Simulation summary

[r²SCAN+D3] trigonal Cs₃Bi₂I₆Cl₃ (space group P-3m1, trigonal): lattice parameter a = 8.267 angstrom, lattice constant c = 9.988 angstrom [measured: a = 8.244, c = 10.034 Å (trigonal layered <111> halide perovskite, 300 K, synchrotron powder XRD refinement)]